Computed values

SnC6Si (Amm2), +2% uniaxial strain along [010], other dimensions held / r2SCAN+rVV10 / strain-induced change in total energy 0.396 meV atom⁻¹ / uniaxial stress (tension positive) 0.548 GPa
NiAg8 (I4/mmm) / PBEsol+DMFT / long-time d-shell moment in the paramagnet (maximum over sites) 0.436 Bohr magnetons / maximum equal-time d-shell moment 0.986 Bohr magnetons / quasiparticle mass renormalisation 1.679
ReNiSn (P-43m), at 15 GPa / r2SCAN / reflectance at 589 nm 55.30 % / real refractive index (589 nm) 3.900 / 589 nm extinction coefficient 3.300 / real refractive index (193 nm) 1.732 / 193 nm extinction coefficient 2.402
perovskite KNiF3 (Pm-3m), -1.5% biaxial strain in the (001) plane / TPSS / total magnetic moment per atom 0.00 Bohr magnetons per atom
B20 MnSi (P213), at 15 GPa / PBEsol / volume per atom 10.5 Å³ per atom; vs lab value: MnSi (P213) at ambient pressure: volume 11.82 Å³/atom (diffraction)
InY2Pd3 (P4/mmm, No. 123) / PET-OMat-S (machine-learned potential) / elastic modulus C44 33.14 GPa / isotropic Poisson ratio (VRH) 0.342 / longitudinal acoustic velocity (polycrystalline average) 4.021 km s⁻¹ / vt (polycrystal) 1.969 km s⁻¹ / Debye characteristic temperature from elastic data 240.7 K
SrIrRhO6 (P-31c, No. 163) / MACE-MPA-0 (machine-learned potential) / volume per atom 14.5 Å³ per atom
chalcopyrite CuGaS2, uniaxial strain ε = -2% along [110] / MS1 / calculated Eg 1.21 eV; vs lab value: unstrained CuGaS2 (chalcopyrite, I-42d): band gap 2.53 eV (298 K, direct)
Li3AgLu4Se8 (P-3m1, No. 164) / PBEsol / enthalpy of formation -1.52 eV/atom
Y2Pt3Pd3 (Pmmm, No. 47), +3% equibiaxial strain in (001) / rMS-RPBEl / volume per atom 17.5 Å³ per atom
Nb3MoAl4 (Amm2, No. 38) / HSE06 (remark: doubtful: it includes the strain energy of another functional's geometry) / energy difference ΔE with respect to the I4mm ordered configuration -2.827 meV atom⁻¹
C6H9N3S2 (P21), +2.4% biaxial strain in the (001) plane, other dimensions held / r2SCAN+D3(BJ)-ATM / electron band mass 2.78 mₑ
Sn3Nb2SSe9 (P3m1, No. 156) / HSE06 / calculated Eg 0.00 eV
C7H8N4S (P2_1, No. 4) / rVV10 / volume per atom 10.0 Å³ per atom; vs lab value: volume 10.49 Å³/atom (296 K, diffraction)
Ag2LaYS4 (I-4m2, No. 119) / r2SCAN / volume per atom 23.4 Å³ per atom
Ga4Al2PSb5 (P3m1, No. 156) / vdW-DF2 / shear modulus (VRH average) 25.31 GPa / Hill-averaged Young's modulus 62.31 GPa / elastic modulus C11 74.83 GPa / elastic modulus C12 24.79 GPa / elastic modulus C13 14.34 GPa / elastic modulus C33 90.91 GPa
Au5Co (Cmmm, No. 65) / SevenNet-0 (machine-learned potential) / lowest optical phonon frequency at Γ (imaginary shown as negative) 50.72 cm^-1
Ni8AgAu3 (P-6m2, No. 187) / LDA / density of states within about 0.4 eV of the Fermi energy 1.810 states/eV per atom / spin polarization ratio near the Fermi energy -42.29 % / maximum spin magnetic moment on a single atom 0.450 Bohr magnetons
HfZrSi2O8 (P422) / r2SCAN / calculated Eg 3.87 eV
FeAu9Cu2 (P4/mmm, No. 123) / EAM (force field) / incompressibility 165 GPa
GaAl4BAs6 (P3m1) / PBEsol / shear modulus (VRH average) 42.03 GPa / Hill-averaged Young's modulus 106.5 GPa / elastic modulus C11 133.6 GPa / elastic modulus C12 47.97 GPa / elastic modulus C13 40.52 GPa
Ba6SnO8 (Fm-3m), +3% biaxial strain in the (001) plane, other dimensions held / SCAN0 / calculated Eg 3.58 eV
GdLiS2 (R-3m), on the lattice of GdInS2 / PBEsol / maximum spin magnetic moment on a single atom 6.779 Bohr magnetons
Na3CrH6 (C2/m), -0.5% biaxial strain in the (001) plane / PBEsol / electron band mass 0.86 mₑ